First-principles data

[WC] rhombohedral CaCoF6 in R-3m: calculated band gap = 0.00 eV
[optB86b-vdW] Ga6AlAsSb6 in Imm2, +0.5% uniaxial strain along [100] (remark: doubtful: the gap is so narrow that the bands may be crossed or inverted): calculated band gap = 0.06 eV
[HSE06] Zr2N in P-31m, on the lattice of Zr2O: calculated band gap = 0.00 eV
[LDA] rhombohedral HfNbC in R3m: calculated band gap = 0.00 eV
[HSE06] rhombohedral Ga4AlP2As3 in R3m, +3% (0001) biaxial strain, out-of-plane dimension fixed: calculated band gap = 1.39 eV
[HSE06] tetragonal ScTiCuGa in P4mm: calculated band gap = 0.00 eV
[rev-vdW-DF2] Hf2TaNbGe2 in P-4m2: calculated band gap = 0.00 eV
[DSH] tetragonal InGaAl2N4 in P-42m, +1% biaxial strain parallel to (001): calculated band gap = 3.47 eV
[LDA] tetragonal Cu2ZnCl4 in P-42m, at the lattice parameters of Cu2ZnBr4: calculated band gap = 1.15 eV
[EV93] CuBC4N4 in P-43m: calculated band gap = 3.24 eV
[MVS] chalcopyrite CuInS2 in I-42d: calculated band gap = 0.90 eV [observed: band gap 1.53 eV (chalcopyrite, single crystal, 300 K, spectroscopic ellipsometry)]
[HSE06] tetragonal CdPb2SeTe2 in I-4m2: calculated band gap = 1.45 eV
[HSE12s] MoIr3Al2 in P4/mmm: calculated band gap = 0.00 eV
[TPSS] CaHfF6 in Fm-3m: calculated band gap = 8.06 eV
[evGW0@r²SCAN] orthorhombic CaAg2GeS4 in I222, +1.5% axial strain along [100] at fixed cross-section: calculated band gap = 1.54 eV
[PBEsol] tetragonal SrRuSn3 in I4mm: calculated band gap = 0.00 eV
[HSE06] monoclinic Mg3ZnGe4O12 in C2: calculated band gap = 4.33 eV
[HSE06] Hf3Bi2 in R-3m: calculated band gap = 0.00 eV
[HISS] hexagonal HfTi2 in P-62m, at the lattice parameters of HfZr2: calculated band gap = 0.00 eV
[r²SCAN+D4] orthorhombic LaBrI2 in Cmcm, +1.5% biaxial strain parallel to (010): calculated band gap = 2.83 eV
[HSE06] orthorhombic BaSrCdF6 in Imm2: calculated band gap = 6.89 eV
[HSE06] monoclinic NiPtPd8Bi2 in C2/m: calculated band gap = 0.00 eV
[evGW0@r²SCAN] rhombohedral BaBi2O4 in R-3m: calculated band gap = 3.39 eV
[GW (G0W0@r²SCAN)] cubic CaPbF6 in Fm-3m: calculated band gap = 7.50 eV